[DFT (PBE)] CuCo3 (P-6m2), +2.25% shear strain between [1-100] and [0001] (remark: doubtful): shear stress = 1.504 GPa
[SCAN] GaSc3Y2N6 (Cm): calculated E_g = 0.87 eV
[DFT (PBE)] CsCl-type LiHg (Pm-3m), -1.5% uniaxial strain along [110]: electronic DOS in a window of about ±0.2 eV centered on the Fermi energy = 0.301 states/eV per atom, Fermi velocity averaged over the Fermi surface = 12.12 10⁵ m/s, strain energy per atom = 0.635 meV atom⁻¹, stress along the uniaxial loading direction (positive for tension) = -0.890 GPa
[mBJ] CrNaSe2 (R-3m): net magnetization = 0.75 μ_B/atom; vs measured: saturation moment per atom 0.75 μB (single crystal, in a saturating field, 2 K, SQUID magnetometry)
[DFT (PBEsol)] ScGaYN3 (Cm): V/N = 14.0 Å^3/atom
[PET-OMAD-S (machine-learned potential)] Cr2WMoN4 (P3m1), +1.6% biaxial strain in the (0001) plane: V/N = 9.1 Å^3/atom
[DFT-LDA] alpha-Sn (Fd-3m), +0.5% biaxial strain in the (111) plane: a-axis lattice constant = 6.490 Å, ρ_calc = 5.769 g/cm^3, average nearest-neighbour interatomic distance = 2.807 Å, minimum distance from Sn to its nearest neighbors = 2.807 Å, distance from Sn to its farthest first-shell neighbor = 2.812 Å, lattice strain Δd/d_0 of the (111) planes = -0.372 %; vs measured: unstrained Sn (diamond, Fd-3m): a = 6.46 Å (gray tin); unstrained Sn (gray, Fd-3m): density 5.76 g/cm³
[EAM (force field)] Al3CuNiCo (P3m1): C44 = 22.39 GPa, ν (Hill average) = 0.382, polycrystalline longitudinal sound velocity = 4.595 km s⁻¹, isotropic aggregate V_S = 2.008 km s⁻¹, Θ_D (elastic) = 284.6 K
[HSE06@PBE] ferroelectric orthorhombic ZrO2: calculated direct gap E_g,dir = 6.069 eV; vs measured: ZrO2 (monoclinic, P21/c): smallest direct gap 5.3 eV (electron energy loss spectroscopy)
[DFT (PBE)] In6PAs3Sb2 (P3m1), -3.6% biaxial strain in the (0001) plane: strain energy per atom = 27.61 meV atom⁻¹, average in-plane stress (tensile positive) = -3.955 GPa
[PET-OMat-S (machine-learned potential)] Pd3CoSi8 (R-3m) (remark: doubtful: it relaxed to a cell whose proportions differ from the given one's by over 8%): V/N = 15.3 Å^3/atom
[r2SCAN meta-GGA] rhombohedral BiFeO3 (R3c), at 2.5 GPa: V/N = 12.2 Å^3/atom; vs measured: BiFeO3 (R3c) at ambient pressure: volume 12.48 Å³/atom (diffraction)
[rigid-ion Morse (force field)] SnTiO4 (Pnc2), -1.6% axial strain in the [010] direction: strain energy per atom = 2.007 meV atom⁻¹, stress along the uniaxial loading direction (positive for tension) = -3.562 GPa
[PBE0@PBE] ZnSiO3 (C2/m), pressurized to 6 GPa: calculated direct gap E_g,dir = 5.507 eV
[AM05] Fe2Co2PtNi (P4/mmm): net magnetization = 1.70 μ_B/atom
[MACE-MPA-0 (machine-learned potential)] GeSn6C (Pm): V/N = 28.8 Å^3/atom
[r2SCAN meta-GGA] TaVN2 (Imm2): ρ_calc = 11.05 g/cm^3, average nearest-neighbour interatomic distance = 2.134 Å, a-axis lattice constant = 2.866 Å, b-axis lattice constant = 5.536 Å, lattice constant c = 4.926 Å, ⟨d⟩ from the V site to its 6 NNs = 2.149 Å
[HSE06@PBE] GeSi3C4 (P3m1), (0001) biaxial strain, ε = -1.5%: calculated direct gap E_g,dir = 4.383 eV
[GW (G0W0@PBE)] tetragonal NbKO3: calculated E_g = 2.84 eV
[DFT (PBEsol)] L12 ZnPt3 (Pm-3m): V/N = 14.6 Å^3/atom; vs measured: volume 14.75 Å³/atom (diffraction)
[DFT-LDA] Sb2Se2Te, 2D sheet (remark: doubtful): ionization energy = 5.30 eV
[revPBE] LiCuIn2 (F-43m) (remark: doubtful): Fermi velocity averaged over the Fermi surface = 10.91 10⁵ m/s
[DFT (PBEsol)] Ruddlesden–Popper TiLaKO4 (remark: without LO-TO splitting): highest phonon wavenumber at q = 0 (without LO–TO splitting) = 862 cm^-1
[EAM (force field)] Ni3PtFe3 (R3m): lowest optical phonon frequency at Γ (imaginary shown as negative) = 39.69 cm^-1
[DFT (PBEsol)] GaBiO3 (R3c): V/N = 12.1 Å^3/atom
[HSE06 hybrid DFT] TiSrO3 (Amm2): calculated E_g = 3.33 eV; vs measured: TiSrO3 (Pm-3m): band gap 3.2 eV (powder, photoelectrochemical photocurrent spectrum)
[PW91] cubic CsPbBr3 (Pm-3m), +1.6% uniaxial strain along [111], other dimensions held: effective mass of electrons = 0.23 m_e
[PET-OMat-S (machine-learned potential)] tetragonal HfO2, -1% axial strain in the [001] direction (remark: without LO-TO splitting): highest phonon wavenumber at q = 0 (without LO–TO splitting) = 657 cm^-1; vs measured: unstrained HfO2 (monoclinic, P21/c): highest zone-centre phonon 774 cm⁻¹ (highest Raman-active mode, Raman spectroscopy)
[DFT (PBEsol)] SiCO4 (C2), pressurized to 7.5 GPa (remark: doubtful): directionally averaged hole effective mass (harmonic mean) = 6.223 m_e
[r2SCAN meta-GGA] TiSiO4 (F-43m), lattice parameters set to SnSiO4 values: effective mass of electrons = 4.66 m_e
[DFT (PBEsol)] LaSb2 (Cmce), +2.4% biaxial strain in the (001) plane, other dimensions held: average nearest-neighbour interatomic distance = 3.099 Å, minimum distance from Sb to its nearest neighbors = 2.879 Å, distance from Sb to its farthest first-shell neighbor = 3.495 Å
[DFT (PBEsol)] Ti4C3N (Pm-3m), +3% axial strain in the [001] direction: lowest optical phonon frequency at Γ (imaginary shown as negative) = 260.6 cm^-1